First-principles data

1. wurtzite AlSb, +1% biaxial strain parallel to (10-10): DFT (PBE) (remark: doubtful) ε∞ (isotropic average) 11.94 [lab value: unstrained AlSb (cubic, F-43m): electronic permittivity = 9.88]
2. GeO2 (C2221): PET-OMat-S (machine-learned potential) mean atomic volume 16.9 Å3/atom [lab value: GeO2 (P42/mnm): volume = 9.22 Å³/atom (diffraction)]
3. FeNi (No. 166): DFT (PBEsol) ΔHf 0.01 eV atom⁻¹
4. AlInPSb (No. 156), -1% biaxial strain parallel to (10-10): PW91 DOS within ~0.2 eV of EF 0.068 states/eV per atom, strain energy Es 1.858 meV per atom, mean in-plane normal stress in the tension-positive convention -1.031 GPa
5. AgCo2O8V3 (No. 2): PBE+U total magnetic moment per atom 0.14 μB per atom
6. wurtzite InSb: DFT (PBE) (remark: doubtful) elastic stiffness coefficient c44 15.58 GPa, Poisson's ratio (Voigt–Reuss–Hill average) 0.296, empirical Vickers hardness estimate 2.703 GPa, polycrystalline P-wave velocity 3.367 km/s, aggregate shear-wave velocity VS 1.813 km/s, θD from the mean sound velocity 182.4 K [lab value: InSb (F-43m): longitudinal speed of sound = 3.7 km/s, transverse speed of sound = 1.91 km/s (293 K), Debye temperature = 206 K (calorimetric); InSb (sphalerite, F-43m): Poisson's ratio = 0.27; InSb (zincblende, F-43m): Knoop hardness = 223 kgf/mm² (300 K)]
7. NiO6Pr2Ti (No. 225), at a pressure of 8 GPa: RPBE+U Fermi-level density of states 2.000 states/eV per atom, spin polarization P close to the Fermi level 100 %, maximum local spin moment 2.064 μ_B
8. Ba2Cl3Hf2P3 (No. 187), -3% biaxial strain parallel to (0001): PET-OMAD-S (machine-learned potential) strain energy Es 9.584 meV per atom, mean in-plane normal stress in the tension-positive convention -2.357 GPa
9. CuNi3 (Pm-3m): DFT (PBEsol) maximum local spin moment 0.487 μ_B
10. ordered TiSi0.75Ge0.25 (No. 69), under uniaxial strain of +2.4% in the [001] direction: DFT (PBEsol) DOS within ~0.2 eV of EF 0.613 states/eV per atom, strain energy Es 2.493 meV per atom, applied uniaxial stress (σ > 0 for tension) 2.239 GPa
11. GeSb2Te4 (No. 119): PET-MAD-S 1.6 (machine-learned potential) lowest zone-centre optic mode frequency (negative when imaginary) -117.7 1/cm
12. BiSb3SeTe5 (Cm), -4.5% biaxial strain in the (100) plane: PBE+D3(BJ) lattice constant a 20.92 Å, lattice parameter b 4.065 Å, c-axis lattice parameter 7.039 Å, density 7.210 g/cc, mean nearest-neighbor separation 2.971 Å, shortest Bi nearest-neighbour distance 3.028 Å
13. LiBiSe2 (R-3m): PET-MAD-S 1.6 (machine-learned potential) (remark: without LO-TO splitting) highest phonon wavenumber at q = 0 (without LO–TO splitting) 227 1/cm
14. ordered Na0.75Li0.25S (No. 156), +1% biaxial strain parallel to (0001): DFT-LDA mean atomic volume 19.5 Å3/atom
15. MoC (P63/mmc): AM05 DOS within ~0.4 eV of EF 0.370 states/eV per atom
16. ordered Sc0.75In0.25N (No. 215): DFT (PBE) mean atomic volume 15.0 Å3/atom